Calculated properties

With MACE-MPA-0 (machine-learned potential), we obtain for Nb2TaCN2 (space group Amm2) a volume per atom of 11.2 Å³/atom.
With SevenNet-0 (machine-learned potential), we obtain for tetragonal Ga3SbS4 (space group No. 139) a volume per atom of 21.4 Å³/atom.
With LDA, we obtain for trigonal antimony triiodide a volume per atom of 38.9 Å³/atom. In experiments on SbI3 (R-3), the volume is 42.20 Å³/atom (diffraction).
Calculations on Na2MoO4 (space group Fd-3m) with r2SCAN yield a volume per atom of 13.3 Å³/atom. Experiment gives it a volume of 13.50 Å³/atom (298 K, diffraction).
With PBEsol, we obtain for orthorhombic InGaSb2 (space group No. 31) a volume per atom of 31.4 Å³/atom.
With PBE, we obtain for anhydrite-type NaO4Cl a volume per atom of 14.3 Å³/atom. Measurements on NaO4Cl (Cmcm) find a volume of 13.58 Å³/atom (diffraction).
With PBEsol, we obtain for trigonal Al6AsP2Sb3 (space group No. 157) a volume per atom of 25.0 Å³/atom.
Calculations on orthorhombic ZrTiN (space group No. 31) with LDA yield a volume per atom of 13.6 Å³/atom.
Calculations on trigonal AgAu3 (space group No. 164) with LDA yield a volume per atom of 16.4 Å³/atom.
Calculations on monoclinic Sn3GeS8 (space group No. 10) with PET-OMAD-S+D3(BJ) (machine-learned potential) yield a volume per atom of 20.3 Å³/atom.
With MACE-MPA-0 (machine-learned potential), we obtain for orthorhombic cadmium antimonide (CdSb) (space group No. 61) a volume per atom of 30.3 Å³/atom. Measurements on CdSb (Pbca) find a volume of 28.46 Å³/atom (diffraction).
With PBE, we obtain for rock salt sodium iodide a volume per atom of 34.8 Å³/atom. When NaI (Fm-3m) is measured, the volume is 33.90 Å³/atom (diffraction).
With r2SCAN, we obtain for monoclinic SiGeN2O (space group No. 4) a volume per atom of 12.8 Å³/atom.
With PET-OMat-S (machine-learned potential), we obtain for B3 zinc oxide a volume per atom of 12.4 Å³/atom. Experimentally, ZnO (P63mc) has a volume of 11.80 Å³/atom (diffraction).
Calculations on InGaP2 (space group Pmc21) with PBE yield a volume per atom of 23.5 Å³/atom.
With PBE+D3(BJ), we obtain for orthorhombic GaTeCl (space group No. 58) a volume per atom of 28.3 Å³/atom. Experimentally, GaTeCl (Pnnm) has a volume of 28.80 Å³/atom (diffraction).